compound  space group  system  method  ionization potential [eV]  lab value
θ-Al₂O₃(100)  C2/m  17.4 Å thick film  DFT-PBE  6.82  -
HfZrC₂(101̄0)  R3̄m  3.8 Å thick film  DFT-PBE  3.54  -
TiO₂-II(010)  Pbcn  10.9 Å thick film  DFT (LDA)  7.43  TiO2 (phase not stated): ionisation energy = 7.3 eV
zinc-blende AlSb(110)  -  13.1 Å thick film  DFT (r2SCAN)  5.07  ionisation energy = 5.22 eV ((110) face)